DFT results

Cr3 Cu1 in Cmmm
functional: DFT-PBEsol
lowest optical phonon at the zone centre (negative if imaginary): 68.41 cm⁻¹

Al4 Mn2 Ni1 Pd1 in Pmmm, +3% (001) biaxial strain
functional: DFT-PBEsol
lattice constant a: 2.901 Å
lattice constant b: 6.596 Å
lattice constant c: 11.05 Å
density: 6.014 g/cm³
mean distance to the nearest neighbour: 2.564 Å
shortest distance from Mn to its first shell of neighbours: 2.578 Å

Ag1 Cu4 S4 in P-3m1
functional: AM05
energy of formation: -0.13 eV/atom

ordered GaP0.75As0.25 in R3m
functional: DFT (LDA)
energy of formation: -0.38 eV/atom

Rb4 Sb4 Ti1 Zr1 in I222
functional: DFT-PBEsol
shear modulus (Hill average): 6.09 GPa
Young's modulus (Hill average): 16.34 GPa
Poisson's ratio (Hill average): 0.342
longitudinal speed of sound in a polycrystal: 2.537 km/s
transverse speed of sound in a polycrystal: 1.243 km/s

Co11 Si5 in Pm-3m
functional: r2SCAN+rVV10
net moment: 0.85 μB/atom

Cu4 Ge1 La2 Sb3 in P-4m2
functional: DFT-PBEsol
energy of formation: -0.56 eV/atom

C1 N1 Ti2 in C2/m, under uniaxial strain of +3% in the [100] direction
functional: CHGNet 0.3.0 (machine-learned potential)
energy relative to the unstrained cell: 6.049 meV/atom
uniaxial stress, positive in tension: 6.710 GPa

Cd2 Ge1 N4 Si1 in I-42m, +1.5% (001) biaxial strain
functional: DFT (LDA)
computed band gap: 0.43 eV

Ga1 O4 Os1 in P21/c
functional: DFT-PBEsol
density of states within about 0.4 eV of the Fermi level: 0.559 states/eV per atom

Zr3W3C5 in Cm, -2% biaxial strain in the (001) plane
functional: DFT-r2SCAN
computed band gap: 0.00 eV

Fe1 Ru4 Zr1 in F-43m, constrained to the ZrFeCo4 lattice
functional: PBEsol+DMFT
computed band gap: 0.00 eV

C1 Co4 N1 in Fdd2
functional: PBEsol+DMFT
largest lasting moment of a d shell in the paramagnet: 0.246 μB
largest instantaneous moment of a d shell: 1.506 μB
mass enhancement of the quasiparticles: 1.568

D022 TaAl3
functional: DFT-r2SCAN
bulk modulus: 144 GPa

Mo2 Se3 Te5 W2 in P3m1, -3% (0001) biaxial strain
functional: optB88-vdW
remark: doubtful
hole mass (harmonic mean over directions): 0.789 m_e

Ag4Zn2TiGeS8 in C2
functional: SevenNet-0 (machine-learned potential)
energy of formation: -0.53 eV/atom

Co4 Cu1 Ta3 in Pmmm
functional: MACE-MPA-0 (machine-learned potential)
volume: 13.3 Å³/atom

Cd2 Hg2 S1 Te3 in P3m1, (0001) plane strained biaxially by +1%, remaining dimensions unchanged
functional: DFT-PBEsol
energy relative to the unstrained cell: 1.917 meV/atom
mean in-plane stress, positive in tension: 0.940 GPa

LaSO in Cmce, -1.2% biaxial strain in the (010) plane
functional: DFT-r2SCAN
mean electron mass: 0.67 m_e

Ge2 Ni1 Ru1 Sm1 in I-4m2
functional: DFT-PBEsol
volume: 17.0 Å³/atom

Fe1 Te5 in Cmmm
functional: DFT (LDA)
net moment: 0.26 μB/atom

TiNi2Ga in P4/mmm, on the lattice of TiNi2Al
functional: DFT-HSE06
computed band gap: 0.00 eV

Ca1 Pd1 Si1 in P21/c
functional: MACE-MPA-0 (machine-learned potential)
shear modulus (Hill average): 33.80 GPa
Young's modulus (Hill average): 85.32 GPa
Poisson's ratio (Hill average): 0.262
longitudinal speed of sound in a polycrystal: 4.641 km/s
transverse speed of sound in a polycrystal: 2.635 km/s
elastic Debye temperature: 322.1 K

C4H6N4O3S2 in P-1, at 6 gigapascals
functional: r2SCAN+D3(BJ)
mean electron mass: 2.34 m_e

Ga2B2P3Sb in R3m
functional: vdW-DF-cx
computed smallest direct gap: 0.590 eV

Cs1 O4 P1 Rb2 in I-42m
functional: TASK
mean electron mass: 0.50 m_e

Au1 Sb1 Te2 in Cmmm
functional: DFT-PBEsol
bulk modulus: 74 GPa

Ba1 Cd1 Ga2 Zn1 in I-4m2
functional: DFT-r2SCAN
remark: doubtful
mean distance from the Cd site to its 4 nearest neighbours: 2.736 Å

A15 V3Au, under uniaxial strain of +2% in the [110] direction
functional: CHGNet 0.3.0 (machine-learned potential)
volume: 14.6 Å³/atom
experiment: unstrained V3Au (Pm-3m): volume = 15.57 Å³/atom (diffraction)

Cd3Be2Se4Te in R3m, +3% uniaxial strain along [0001]
functional: DFT-r2SCAN
volume: 25.5 Å³/atom

O7 Ta1 Y3 in Cmcm, shear strain of +6.75% between the [001] and [100] directions
functional: DFT-PBEsol
computed band gap: 3.29 eV

Ga1 Mg1 Zn2 in Pmma
functional: r2SCAN+SOC
density of states within about 0.2 eV of the Fermi level: 0.294 states/eV per atom